{"compound": "Au3 Ga1 In1 Sb1", "space_group": "#11", "system": "(100) surface, 7.7-Å-thick slab", "method": "HSEsol", "remark": "doubtful", "DOS within ~0.2 eV of EF [states/eV per atom]": 0.274}
{"compound": "Al2 Ga5 N8 Sc1", "space_group": "#8", "system": "neutral point defect Va_{N} (site 1 of 8), 32 atoms per supercell", "method": "r2SCAN-L", "total magnetization of the cell [μ_B]": 0.999, "max. atomic spin moment ms [μ_B]": 0.163}
{"compound": "Cr1 Hf1 Si2 Ti1", "space_group": "#65", "method": "HSE06 hybrid DFT", "E_form [eV atom⁻¹]": -0.48}
{"compound": "Hf1 N1", "space_group": "#194", "system": "(10-10) surface, 5.4-Å-thick slab", "expt.": "Hf1 N1 (Fm-3m): work function = 3.7 eV", "method": "DFT (PBEsol)", "remark": "doubtful", "WF [eV]": 3.86}
{"compound": "Ba4SbS2", "space_group": "Cmcm", "method": "HSE06 hybrid DFT", "calculated energy band gap [eV]": 0.00}
{"compound": "As2 Cs4 Zn1", "space_group": "#166", "method": "DFT (PBEsol)", "elastic Debye temperature θD [K]": 115.3}
{"compound": "Al3 Pd1 Rh2 Zr3", "space_group": "#189", "method": "DFT (PBEsol)", "lowest optical phonon frequency at Γ (imaginary shown as negative) [1/cm]": 113.4}
{"compound": "O3 Si1 Zn1", "space_group": "#160", "system": "(11-20) surface, 11.0-Å-thick slab", "method": "r2SCAN meta-GGA", "electron affinity χ [eV]": 3.80}
{"compound": "Al2 Gd1 Si2", "space_group": "#164", "system": "point defect Ca_{Gd}, 1 of 6 replaced", "method": "DFT (PBEsol)", "DOS within ~0.4 eV of EF [states/eV per atom]": 0.648, "spin polarisation near the Fermi level [%]": -54.24, "total magnetization of the cell [μ_B]": 35.1, "max. atomic spin moment ms [μ_B]": 6.971}
{"compound": "Ru1 Zn3", "space_group": "#139", "system": "(100) surface, 9.3-Å-thick slab", "method": "BEEF-vdW", "calculated energy band gap [eV]": 0.00}
{"compound": "Cr1 Mo2 N4 V1", "space_group": "#156", "system": "(11-20) surface, 6.9-Å-thick slab", "method": "HSE06 hybrid DFT", "DOS within ~0.2 eV of EF [states/eV per atom]": 0.368}
{"compound": "S2 Se7 Te1 Zn10", "space_group": "#5", "system": "middle dopant pair", "method": "GW (G₀W₀@r2SCAN)", "calculated widest DOS gap near the Fermi level EF [eV]": 2.443, "calculated energy separation between the highest filled and lowest empty states [eV]": 2.443}
{"compound": "Pt1 Sr3", "space_group": "#182", "method": "DFT (PBEsol)", "remark": "doubtful: the average over energy may be far from the value at the Fermi level itself, and can even change the other way", "DOS within ~0.4 eV of EF [states/eV per atom]": 0.613}
{"compound": "In3 Pt12 Ti1", "space_group": "#123", "system": "neutral point defect Va_{Pt} (site 3 of 5), 32 atoms per supercell", "method": "r2SCAN+rVV10", "DOS within ~0.4 eV of EF [states/eV per atom]": 0.570}
{"compound": "Mn2 Rh3 Si1", "space_group": "#65", "system": "(010) surface, 12.6-Å-thick slab", "method": "HSE06 hybrid DFT", "remark": "doubtful: it includes the strain energy of another functional's geometry", "surface formation energy [J m⁻²]": 2.02}
{"compound": "chalcopyrite MgSiP2", "expt.": "band gap = 2.34 eV (chalcopyrite, UV-vis-NIR transmittance)", "method": "AK13", "calculated widest DOS gap near the Fermi level EF [eV]": 2.677, "calculated energy separation between the highest filled and lowest empty states [eV]": 2.677}